Computed values

| Formula | Symmetry | System | Functional | Remark | Result | measured |
|---|---|---|---|---|---|---|
| TiRh2Ga | Fm-3m | - | r2SCAN meta-GGA | - | average volume per atom 14 A^3/atom | - |
| Li2Ga2S3Te | C2 | - | SevenNet-0 (machine-learned potential) | - | average volume per atom 23 A^3/atom | - |
| Pt4Cr | P-1 | -2.4% (100) biaxial strain | DFT (PBEsol) | - | electronic density of states near the Fermi level (within about 0.4 eV) 1.170 states/eV per atom; maximum site-projected spin moment 2.043 Bohr magnetons; strain energy per atom 20.94 meV/atom; average in-plane stress (tensile positive) -9.891 GPa | - |
| SnSc2Sb | Cmcm | - | OFR2 | - | average volume per atom 24 A^3/atom | - |
| VCdF6 | Fm-3m | AFM, alternating (111) planes | HSE06 hybrid DFT | - | maximum site-projected spin moment 0.956 Bohr magnetons | - |
| Ni4Co3Hf2 | C2/m | - | r2SCAN meta-GGA | doubtful: it includes the strain energy of another functional's geometry | formation energy from the elements -0.4 eV per atom | - |
| TiNbBi | P4/nmm | - | optB88-vdW | - | formation energy from the elements 0.1 eV per atom | - |
| MgAg2TeSe4 | Imma | +0.5% biaxial strain in the (010) plane | r2SCAN meta-GGA | - | longest Se bond length in the first coordination shell 2.910 Å; out-of-plane strain normal to (010) -0.534 % | - |
| Ba2OTe | P4/nmm | -1% biaxial strain in the (001) plane | r2SCAN meta-GGA | - | average volume per atom 32 A^3/atom | unstrained Ba2OTe (P4/nmm): volume 31.49 Å³/atom (200 K, diffraction) |
| C8H5ClN4 | P-1 | +1% biaxial strain in (001), no Poisson relaxation | HSE06+D3(BJ) | doubtful: a control may not isolate what it is meant to, or may not be quite as described | theoretical minimum direct energy gap 4.000 eV | - |
| CuLi2SbS4 | Pc | - | CHGNet 0.3.0 (machine-learned potential) | - | average volume per atom 21 A^3/atom | - |
| AlIrTiCa | P4/nmm | -1.5% biaxial strain in (110), no Poisson relaxation | DFT-LDA | doubtful: the average over energy may be far from the value at the Fermi level itself, and can even change the other way | electronic density of states near the Fermi level (within about 0.2 eV) 0.363 states/eV per atom | - |
| AgAu4Sn | F-43m | - | DFT (PBEsol) | - | electronic density of states near the Fermi level (within about 0.2 eV) 0.561 states/eV per atom | - |
| CdZnSSe | P2/m | - | r2SCAN meta-GGA | - | average volume per atom 20 A^3/atom | - |
| AlGaIn2Sb2As2 | Cm | - | DFT (PBEsol) | - | average volume per atom 28 A^3/atom | - |
| orthorhombic CuSrO2 | - | -1.2% [001] uniaxial strain | r2SCAN meta-GGA | - | theoretical band-gap energy 0.0 eV | CuSrO2 (Cmcm): optical gap 1.42 eV (roughly, for light polarised along the Cu–O chains, at 300 K, by optical absorption and photoreflectance, on a single crystal) |